DFT results

| Formula | Symmetry | Case | observed | Theory | Remark | Result |
|---|---|---|---|---|---|---|
| MnRh2Cu6 | C2/m, No. 12 | - | - | SevenNet-0 (machine-learned potential) | - | formation energy 0.00 eV per atom |
| MgLaNO | Pca21 | - | - | DFT (PBEsol) | - | volume 15.5 Å³ per atom |
| Ti4ZrFe5 | P4/mmm | at 6 GPa | - | DFT (r2SCAN) | - | bulk modulus 219 GPa |
| InScBi | P4/nmm, No. 129 | - | - | MACE-MPA-0 (machine-learned potential) | - | formation energy -0.34 eV per atom |
| In2F3 | C2/m, No. 12 | (001)-plane biaxial strain: +0.75% | - | DFT (r2SCAN) | - | volume 18.1 Å³ per atom |
| V2MoO6 | P-31m, No. 162 | (0001)-plane biaxial strain: +2.4% | - | hybrid DFT (HSE06) | - | largest spin moment on one atom 1.682 μB |
| Ba2Lu2O5 | P4/mmm, No. 123 | - | - | hybrid DFT (HSE06) | - | elastic constant C13 58.53 GPa; elastic constant C33 135.6 GPa; elastic constant C44 40.50 GPa; Poisson's ratio (Hill average) 0.383 |
| ordered Hf0.5Ti0.5VN2 | Pmm2, No. 25 | +1.6% uniaxial deformation along [001] | - | DFT (r2SCAN) | - | longest distance from Ti to its first shell of neighbours 2.219 Å; mean transverse strain -0.366 % |
| ordered Zr0.5Ti0.5GeO4 | I-4, No. 82 | (001)-plane biaxial strain: -1.2% | - | mBJ | doubtful | electron effective mass 6.63 electron masses |
| NiCu10Al3 | P3m1, No. 156 | under 8 GPa | - | DFT (LDA) | doubtful | density of states within about 0.4 eV of the Fermi level 0.393 states/eV per atom |
| MgGa2S2Se2 | P1, No. 1 | - | - | hybrid DFT (HSE06) | - | density 3.794 g/cm³; mean distance to the nearest neighbour 2.351 Å; lattice constant a 5.645 Å; lattice constant b 5.677 Å; lattice constant c 6.556 Å; mean distance from the Mg site to its 4 nearest neighbours 2.525 Å |
| Ba2IrC6 | Fm-3m | - | - | MACE-MPA-0 (machine-learned potential) | - | elastic constant C11 -154.6 GPa; elastic constant C12 162.1 GPa; elastic constant C44 2.13 GPa |
| LiGaCl4 | I-4, No. 82 | - | - | DFT (PBEsol) | - | formation energy -1.42 eV per atom |
| Ca4BiSe2Cl | I4/mmm, No. 139 | - | - | DFT (LDA) | - | elastic constant C33 104.8 GPa; elastic constant C44 21.07 GPa; Poisson's ratio (Hill average) 0.244; longitudinal speed of sound in a polycrystal 4.420 km/s; transverse speed of sound in a polycrystal 2.573 km/s; elastic Debye temperature 286.6 K |
| Pb2Ge3C | Cm, No. 8 | - | - | DFT (r2SCAN) | - | density 7.423 g/cm³; mean distance to the nearest neighbour 2.270 Å; lattice constant a 13.44 Å; lattice constant b 4.048 Å; lattice constant c 5.848 Å; β of the conventional cell 115.0 ° |
| Co3AgCu4 | Cm | +3.38% shear strain between [100] and [010] | - | PBEsol+DMFT | - | largest lasting moment of a d shell in the paramagnet 1.187 μB; largest instantaneous moment of a d shell 1.699 μB; mass enhancement of the quasiparticles 2.975 |
| ordered In0.125Ga0.875Te0.25Se0.75 | P3m1, No. 156 | under 4 GPa | - | BEEF-vdW | - | volume 25.5 Å³ per atom |
| Ni3Co | P6_3/mmc, No. 194 | - | Ni3Co (alloy, Fm-3m): ordered moment 1.9 μB (for Co, neutron diffuse scattering) | hybrid DFT (HSE06) | - | density of states within about 0.2 eV of the Fermi level 0.390 states/eV per atom; spin polarisation near the Fermi level -51.57 %; largest spin moment on one atom 2.303 μB |
| NiGe2P3 | Cm | - | - | DFT (LDA) | - | volume 18.0 Å³ per atom |
| LiCuBi2O2S2 | P-4m2, No. 115 | - | - | rev-vdW-DF2 | without LO-TO splitting | highest zone-center phonon 449 cm⁻¹ |
| ZrNiSi3 | Cmmm | - | - | hybrid DFT (HSE06) | - | elastic Debye temperature 602.0 K |
| Ni3Ag | Pm-3m, No. 221 | - | - | r2SCAN+SOC | - | largest spin moment on one atom 0.605 μB; largest orbital moment on one atom, in size 0.055 μB |
| Ag2CuIn2 | I4/mmm, No. 139 | - | - | hybrid DFT (HSE06) | - | formation energy 0.03 eV per atom |
| SnAu | Pm-3m | - | SnAu (nickel arsenide structure, P63/mmc): formation enthalpy -31 kJ/mol | RPA@r2SCAN | doubtful: it includes the strain energy of another functional's geometry | formation energy 0.01 eV per atom |
| Zr4Pt7Ge6 | Im-3m, No. 229 | under 2.5 GPa | - | optB88-vdW | - | calculated band gap 0.00 eV |
| Ag2CO3 | P21/m | +1% uniaxial strain along [001] | unstrained Ag2CO3 (monoclinic, P21/m): band gap 2.5 eV | GW (G0W0 from HSE06) | - | calculated band gap 2.84 eV |
| SnC | P3m1, No. 156 | - | - | DFT (PBEsol) | - | formation energy 1.19 eV per atom |
| NaLaTi2O6 | P4/mmm | -1% biaxial strain in the (100) plane | - | DFT (r2SCAN) | doubtful | electron effective mass 0.65 electron masses |
| NbWCo10 | P312, No. 149 | under 4.5 GPa | - | DFT (r2SCAN) | - | calculated band gap 0.00 eV |
| UAsTe | P4/nmm, No. 129 | - | - | DFT (PBEsol) | - | bulk modulus 84 GPa |
| C2H4N2O2 | P21/c | - | - | rVV10 | - | hole mass (harmonic mean over directions) 2.780 m_e |
| Pt5ZnSi | P4/mmm, No. 123 | - | - | SG4 | - | elastic constant C44 94.19 GPa; Poisson's ratio (Hill average) 0.340; longitudinal speed of sound in a polycrystal 4.566 km/s; transverse speed of sound in a polycrystal 2.248 km/s; elastic Debye temperature 305.5 K |